FeAsTe in P21/c / r²SCAN / net magnetic moment μ: 0.00 μB/atom
TlFeSe2 in C2/m / r²SCAN / largest atom-resolved magnetic moment: 3.28 μ_B / volume magnetization μ0M: 0.00 T [expt.: ordered moment = 2.1 μB (for Fe, give or take 0.2)]